First-principles data

Formula, Symmetry, Case, Method, Remark, Theoretical energy gap [eV], experiment
trigonal ordered In0.5Al0.5N, "P3m1, trigonal", "biaxial ε∥ = +2%, (0001) plane", GLLB-SC, -, 1.93, "In0.5Al0.5N (alloy, wurtzite, P63mc): optical gap = 2.56 eV (film, sputtered on sapphire, degenerate n-type 10^20-10^21 cm-3, Burstein-Moss shifted)"
orthorhombic Ba2CaHf3O9, "Amm2, orthorhombic", +2.4% [100] uniaxial strain, rVV10, -, 3.67, -
cubic NiSi2 (nickel disilicide), "Fm-3m, cubic", -1% [111] uniaxial strain, GGA-PBE, -, 0.00, -
tetragonal NbP (niobium monophosphide), "I41md, tetragonal", "biaxial ε∥ = -1.5%, (100) plane", GGA-PBE, -, 0.00, "unstrained NbP (non-centrosymmetric tetragonal, I41md): band gap = 0 eV (metallic, no gap)"
GeSiS4, I-4, -1.5% uniaxial strain along [001], GGA-PBE, -, 2.35, -
Bi2Sr2MgCu2O8, I4/mmm, at 3 GPa, PBE+D3(BJ), -, 0.00, -
hexagonal MoPtS4, "P-6m2, hexagonal", +1.6% [11-20] uniaxial strain, PBE+D3(BJ), -, 0.00, -
GaScBN3, P3m1, on the lattice of GaAlBN3, mBJ, -, 3.76, -
zinc-blende cadmium monoxide, -, "biaxial ε∥ = +1.5%, (001) plane", WC, -, 0.00, "unstrained CdO (rock-salt, Fm-3m): band gap = 0.8 eV (298 K, indirect)"
cubic RuSi (ruthenium monosilicide), "P213, cubic", same cell size and shape as FeSi, r2SCAN meta-GGA, -, 0.28, unstrained RuSi (P213): band gap = 0.31 eV (activated resistivity)
rhombohedral Bi2FeO6Sc, "R3, rhombohedral", under +4.5% shear between [11-20] and [0001], PBEsol0, not the ground state, 4.16, -
tetragonal Ca2O6SnTi, "P4/mmm, tetragonal", same cell size and shape as Pb2TiSnO6, GGA-PBEsol, -, 1.72, -
L12 NbCo3, Pm-3m, -, SCAN, -, 0.00, -
PbCdS2, P3m1, on the lattice of PbZnS2, GGA-PBEsol, -, 0.32, -
tetragonal BiClO4Sc2, "P4/mmm, tetragonal", -, HSE06 hybrid DFT, -, 3.53, -
orthorhombic AgMo, "Cmmm, orthorhombic", +2% [001] uniaxial strain, rSCAN, -, 0.00, -